DFT results

At the r2SCAN level, Ca2MgPd3 in R-3m, rhombohedral shows a plasma frequency of 4.71 eV, a rms Fermi velocity of 7.35 ×10⁵ m/s, a resistivity times mean free path of 17.0 ×10⁻¹⁶ Ω m², a lowest plasma frequency of 4.35 eV, a highest plasma frequency of 5.36 eV and a resistivity times mean free path along best axis of 13.8 ×10⁻¹⁶ Ω m². According to r2SCAN, Pt2ZnSi2 in C2/m has a unscreened plasma energy of free electrons of 4.43 eV, a least unscreened plasma energy over polarisations of 4.04 eV, a lowest plasmon of 18.21 eV, a sunlight absorbed by an opaque piece of 52 %, a daylight through a 10 nm film of 21 % and a width of hyperbolic range of 0.00 eV. At the r²SCAN+rVV10 level, C15H17N3O4 in P-1 shows an electrons per atom (filled shells, C 2p) of 2.7, a band centre from the valence band top (filled shells, C 2p) of -5.26 eV, an electrons per atom (filled shells, H 1s) of 0.6, a band centre from the valence band top (filled shells, H 1s) of -6.03 eV, an electrons per atom (filled shells, O 2p) of 4.4 and a band centre from the valence band top (filled shells, O 2p) of -4.38 eV. At the r2SCAN level, NaCu4Sb2 in R-3m, rhombohedral shows a density of 6.55 g/cm³. At the r²SCAN shifted to the HSE06 gap level, K2SnAs2O6 in P-3m1, trigonal shows an onset of direct absorption at 1 per μm of 4.72 eV, a computed onset above band gap of 0.55 eV, an onset of direct absorption at 10 per μm of 5.39 eV, a direct absorption at 589 nm of 0.00 per μm and an efficiency of an ideal solar cell 0.5 μm thick by direct absorption of 0.0 %. According to r2SCAN, V4SnC2P in P-6m2 has a magnetic moment of 0.0 μB per atom. According to r²SCAN+rVV10, Rb2Hg3Se4 in Ibam has a volume of 30 Å³ per atom. According to r2SCAN, Tm2Si2O7 in C2/m, monoclinic has an elastic constant (C11) of 331 GPa, an elastic constant (C12) of 98.2 GPa, an elastic constant (C13) of 119 GPa, an elastic constant (C22) of 218 GPa, an elastic constant (C23) of 132 GPa and an elastic constant (C33) of 226 GPa. According to r2SCAN, Fe2AlB2 MAB phase has a colour CIELAB (L*) of 73, a colour CIELAB (a*) of -1, a colour CIELAB (b*) of 1 and a colour CIELAB (C*) of 1. According to r²SCAN+rVV10, RbP in Pnma, orthorhombic has a nearest neighbours (P–P) of 2.29 Å and a nearest neighbours (Rb–P) of 3.44 Å. According to r²SCAN+rVV10, RaSrAs6 in Cm, monoclinic has a plasma frequency of 0.75 eV, a rms Fermi velocity of 3.11 ×10⁵ m/s, a resistivity times mean free path of 291 ×10⁻¹⁶ Ω m², a lowest plasma frequency of 0.39 eV, a highest plasma frequency of 1.07 eV and a resistivity times mean free path along best axis of 154 ×10⁻¹⁶ Ω m². According to r2SCAN, Li3TmAs2 in P-3m1, trigonal has a mean Bader charge (Li) of 0.85 e, a mean Bader charge (Tm) of 1.77 e and a mean Bader charge (As) of -2.16 e. At the r²SCAN+rVV10 level, C36H36N2Si2 in P-1, triclinic shows a nearest neighbours (N–H) of 1.01 Å, a nearest neighbours (H–C) of 1.08 Å, a nearest neighbours (C–C) of 1.22 Å, a nearest neighbours (N–C) of 1.38 Å and a nearest neighbours (Si–C) of 1.83 Å. At the r2SCAN level, BaAu3Al in Immm, orthorhombic shows a mean Bader basin volume (Ba) of 26.7 Å³, a mean Bader basin volume (Au) of 29.5 Å³ and a mean Bader basin volume (Al) of 7.9 Å³. In experiments on V2O5 (Pmmn), the smallest direct gap is 2.3 eV (powder, diffuse reflectance) and the band gap is 2.1 eV. According to HSE06, β-V2O5 has a computed least direct gap of 3.21 eV and a computed band gap with spin-orbit coupling of 2.89 eV. According to r2SCAN, KMg2AlF8 in C2/m, monoclinic has a computed band gap of 7.4 eV. According to r2SCAN, YCu5Ga2 in Immm, orthorhombic has an interband ε2 (3 eV) of 7.5 and an interband ε2 (5 eV) of 7.5. At the r²SCAN shifted to the HSE06 gap level, FrK2Ho(PO4)2 in P-3m1, trigonal shows a refractive index at long wavelengths of 1.65, an electronic permittivity of 2.71, a refractive index at 589 nm of 1.66, a birefringence at long wavelengths of 0.002, a birefringence at 589 nm of 0.003 and a Abbe number of 67. At the r2SCAN level, RbTcF6 in R-3m, rhombohedral shows a magnetisation of 0.18 T. At the r²SCAN+rVV10 level, RhS4 in P21/c, monoclinic shows a width of hyperbolic range of 0.00 eV and a mean interband ε2 from 800 to 2500 nm of 9.0. According to r²SCAN+rVV10, the Mössbauer hyperfine parameters of 237Np in Rb3Sr2NpSe6 in C2/m, monoclinic has an isomer shift against NpAl2 (Np) of -12 mm/s. According to HSE06, Li3Pu2ZrS6 in C2/m has a computed gap of one spin of 3.19 eV. According to r2SCAN, In2Ti6Si2O(PO4)12 in R-3, rhombohedral has a field gradient Vzz (In) of 1.57 ×10²¹ V/m², a field gradient's asymmetry (In) of 0.00, a quadrupole coupling size (In) of 29.4 MHz, a highest NQR line (In) of 4.89 MHz, a field gradient Vzz (Si) of 0.028 ×10²¹ V/m² and a field gradient's asymmetry (Si) of 0.00. At the r2SCAN level, Cs3Pb2P7O21 in P-1, triclinic shows a hole mass (at 3° from [1−10]) of 7.1 m_e. At the r2SCAN level, La5CuIn4 in P4/mmm, tetragonal shows an electrons per atom (filled shells, In 5s) of 1.2, a band centre from the Fermi level (filled shells, In 5s) of -5.29 eV, an electrons per atom (filled shells, In 5p) of 2.0 and a band centre from the Fermi level (filled shells, In 5p) of -1.42 eV. According to r2SCAN, CsTiF5 in Immm, orthorhombic has a nearest neighbours (Ti–F) of 1.83 Å and a nearest neighbours (Cs–F) of 2.94 Å. At the r2SCAN level, Ti2Pd3Au4 in C2/m, monoclinic shows an interband ε2 (3 eV) of 27 and an interband ε2 (5 eV) of 5.9. At the r2SCAN level, Sc2Co2Sn in Cmmm, orthorhombic shows a quadrupole coupling size (Co) of 23.6 MHz, a highest NQR line (Co) of 4.75 MHz, a field gradient Vzz (Sn) of -17.8 ×10²¹ V/m² and a field gradient's asymmetry (Sn) of 0.30. According to r²SCAN+U, Mg2NiO3 in C2/m, monoclinic has a largest spin moment within a sphere of 1.69 μB. According to r2SCAN, Li2(OH)Cl in Pnma, orthorhombic has a distance to the next valence band of 0.00 eV. At the r2SCAN level, Pt9In2Ga in P4/mmm, tetragonal shows a formation energy of -0.4 eV per atom. At the r²SCAN shifted to the HSE06 gap level, Ho3GaS6 in Cmc21, orthorhombic (remark: 4f levels left out) shows an onset of direct absorption at 1 per μm of 3.31 eV, a computed onset above band gap of 0.25 eV, an onset of direct absorption at 10 per μm of 3.91 eV, a direct absorption at 589 nm of 0.00 per μm and an efficiency of an ideal solar cell 0.5 μm thick by direct absorption of 2.2 %.